DFT results

Crystal & Theory & Volume per atom [A^3/atom] & measured \\
\hline
cubic perovskite BaPuO$_{3}$ & DFT-HSE06 & 17 & BaPuO3 (Pnma): volume = 16.84 Å³/atom (diffraction) \\